compound	space group	functional	result	experiment
Hf2ZrAu	P4/mmm	r2SCAN meta-GGA	density of states at the Fermi level 0.71 per eV per atom	-
Mn2CoNi	P4/mmm, No. 123	r2SCAN meta-GGA	μ_0M_s 2.20 T; spin polarization at the Fermi level 80 %	-
YNiAl3	Pnma, No. 62	r2SCAN meta-GGA	density of states at the Fermi level 0.37 per eV per atom	-
Ti3Ir2Pd	P4/mmm, No. 123	r2SCAN meta-GGA	average Bader volume of Ti 9.6 Å³; average Bader volume of Ir 20.8 Å³; average Bader volume of Pd 20.5 Å³	-
4H-strontium manganese trioxide	-	HSE06 hybrid DFT	computed Eg^dir 3.51 eV	SrMnO3 (4H hexagonal perovskite, P63/mmc): band gap 2.5 eV (film, UV-Vis transmission)
ScPd9Sb2	P4/mmm, No. 123	r2SCAN meta-GGA	average partial charge on scandium by Bader partitioning 1.67 e; average partial charge on palladium by Bader partitioning -0.33 e; average partial charge on antimony by Bader partitioning 0.64 e	-
HgBF4	C2/m, No. 12	r2SCAN with spin–orbit coupling	spin splitting ΔEVB 0.00 meV; valence-band spin-splitting strength αv 0.00 eV Å; energy separation of the spin-split conduction bands 0.00 meV; coefficient α of the linear-in-k spin splitting in the conduction band 0.00 eV Å	-
KLiTiTe3	P2_1/m, No. 11	r2SCAN+rVV10	number of 5p electrons per tellurium atom in filled states 4.7; band center ε_5p − E_VBM of occupied Te states -2.43 eV	-
La2MgAl3	R-3m, No. 166	r2SCAN meta-GGA	E_f -0.45 eV/atom	-
ordered Ba0.5Sr0.5Ga0.5Al0.5	Amm2, No. 38	r2SCAN meta-GGA	number of 5p electrons per barium atom in filled states 6.0; barycentre of the filled part of the Ba 5p band referenced to the Fermi energy -13.97 eV; number of 4s electrons per gallium atom in filled states 1.4; barycentre of the filled part of the Ga 4s band referenced to the Fermi energy -5.90 eV; number of 4p electrons per gallium atom in filled states 3.0; barycentre of the filled part of the Ga 4p band referenced to the Fermi energy -1.43 eV	-
LiLa(CO3)2	C2/c, No. 15	r2SCAN shifted to the HSE06 gap	n at 589 nm along the indicatrix axis 7° from the crystallographic c axis 1.61; refractive index n along [010] at λ = 589 nm 1.74; index of refraction at 589 nm approximately perpendicular to the bc-plane 1.76	-
Hf4AgZn	P4/mmm, No. 123	r2SCAN meta-GGA	number of 5d electrons per hafnium atom in filled states 3.1; barycentre of the filled part of the Hf 5d band referenced to the Fermi energy -1.83 eV; number of 4d electrons per silver atom in filled states 9.7; barycentre of the filled part of the Ag 4d band referenced to the Fermi energy -5.53 eV; number of 3d electrons per zinc atom in filled states 9.9; barycentre of the filled part of the Zn 3d band referenced to the Fermi energy -7.47 eV	-